Ge3SiO8 in P2/m (-1.6% uniaxial strain along [001]) was studied in rigid-ion Morse (force field), where its strain energy equals 2.555 meV/atom and its uniaxial stress (tension positive) equals -5.663 GPa.
PtSi in P4/nmm was studied in PBEsol, where its volume equals 14.3 Å³/atom. When PtSi (Pnma) is measured, the volume is 14.79 Å³/atom (diffraction).
A free-standing 2D crystal of InSe (indium monoselenide) was studied in HSE06@PBE, where its theoretical band gap equals 2.00 eV.
Within rev-vdW-DF2, WNiAl3 in I4mm (at 7.5 GPa) is found to have a density of states within about 0.2 eV of the Fermi energy of 0.613 states/eV per atom.